Task: estimate the MS-B86bl result for InGa$_2$AlO$_6$ (R$\bar{3}$) (remark: doubtful: the cell isn't fully relaxed).
Answer: average volume per atom 10.8 Å³ per atom

As measured, ZnSe (P63mc) has a volume of 22.39 Å³/atom (diffraction).
Q: What does DFT (PBEsol) give for wurtzite ZnSe (P6$_3$mc)?
A: The average volume per atom is 22.3 Å³ per atom.